Computed values

Crystal  Symmetry  System  measured  Functional  Remark  Result
Ca2RhAuN  P4/mmm  -  -  DFT (PBEsol)  -  DOS within ~0.2 eV of EF 0.381 states/eV per atom; isotropic shear modulus μ (Hill approximation) 46.93 GPa; modulus of elasticity (Hill average) 119.9 GPa; elastic constant C11 137.0 GPa; elastic constant C12 28.51 GPa; elastic constant C13 50.42 GPa
MoNiCu  I4mm  -  -  OFR2  -  average volume per atom 12.3 A^3/atom
BeMg3SeTeS2  Cm  +1.6% strain applied along the [010] axis  -  DFT (PBEsol)  -  softest optical mode frequency at q = 0 (negative if unstable) 58.09 1/cm; relative permittivity εr (electronic contribution, averaged over directions) 5.111; static refractive index n(0) averaged over directions 2.261
Al2In2N2PAs  Cm  -  -  optPBE-vdW  -  DOS within ~0.4 eV of EF 0.148 states/eV per atom; In4N2PAs–Al4N2PAs mixing energy (Cm endmembers as reference) 8.060 meV atom⁻¹
Be2ZnCdSe4  Pm  -  -  DFT (PBEsol)  -  static dielectric constant κ 9.6
AgCuHgSnTe4  I-4  -  -  hybrid DFT (HSE06)  -  calculated band-gap energy 0.34 eV
Mg2RuGa3  R-3m  -  -  SevenNet-l3i5 (machine-learned potential)  -  formation enthalpy -0.34 eV per atom
Ni5Pb  R32  constrained to the Pd5Pb lattice  -  DFT (PBEsol)  -  magnetic moment per atom 0.32 μ_B/atom
AlBN2  Pc  +0.5% strain applied along the [001] axis  -  hybrid DFT (HSE06)  -  calculated band-gap energy 3.91 eV
TiV2Co6Sn3  Immm  at 4 GPa  -  DFT (r2SCAN)  -  softest optical mode frequency at q = 0 (negative if unstable) 60.75 1/cm
yttrium monoaluminate (YAlO3)  Pnma  -1.2% strain applied along the [100] axis  unstrained YAlO3 (P63/mmc): volume 12.34 Å³/atom (diffraction)  DFT (r2SCAN)  -  average volume per atom 10.1 A^3/atom
Te2Se  R3m  -  -  MN15  -  calculated band-gap energy 1.79 eV
Cs2AgAlCl6  Fm-3m  -  -  HSE06+BSE  -  binding energy of the lowest zero-momentum exciton 0.833 eV; refractive index at 589 nm including excitonic effects 1.908
La4O  Pm-3m  (110)-plane biaxial strain: -2.4%, cell clamped out of plane  -  DFT (r2SCAN)  -  softest optical mode frequency at q = 0 (negative if unstable) 65.99 1/cm
Ti2Zn2InGa  P-6m2  -  -  PET-OMAD-S (machine-learned potential)  -  average volume per atom 16.0 A^3/atom
TaAuPtPd  I-4m2  -  -  hybrid DFT (HSE06)  -  average volume per atom 15.8 A^3/atom
W2SnS3Se3  Cm  (001) biaxial strain, ε = -1.6%  -  r2SCAN+D3(BJ)  -  a 17.67 Å; lattice constant b 3.296 Å; unit-cell parameter c 6.676 Å; crystallographic density Dx 7.365 g/cm3; average nearest-neighbor distance ⟨dNN⟩ 2.487 Å; minimum first-shell coordination distance d_min of S 2.449 Å
ordered AlP0.5Sb0.5  P3m1  (0001) biaxial strain, ε = +3%  -  hybrid DFT (HSE06)  -  calculated band-gap energy 0.71 eV
Co3Al  Fm-3m  -  -  DFT (r2SCAN)  -  magnetic moment per atom 1.22 μ_B/atom
double perovskite strontium aluminum tantalate  Fm-3m  -  -  PET-OMat-S (machine-learned potential)  -  average volume per atom 12.1 A^3/atom
GeSi5  I-4m2  -1% uniaxial strain along [110]  -  PET-OMat-S (machine-learned potential)  -  κl,avg (300 K) 58.64 W/m·K; κ_lat ⊥ c at 300 K 65.11 W/m·K; lattice thermal conductivity (κxx + κyy + κzz)/3 at 300 K with one isotope per element 64.83 W/m·K
ordered Sn0.5Ge0.5  F-43m  at a pressure of 2 GPa  -  r2SCAN+D3(BJ)  -  DOS within ~0.2 eV of EF 0.008 states/eV per atom
ordered In0.4Al0.6P  I-4m2  -  -  DFT (PBEsol)  without LO-TO splitting  ω_max(Γ) 446 1/cm
zincblende beryllium sulphide  F-43m  (110) biaxial strain, ε = -2%  -  DFT (PBEsol)  -  E(ε) − E(0) 8.046 meV atom⁻¹; average in-plane stress (tensile positive) -4.590 GPa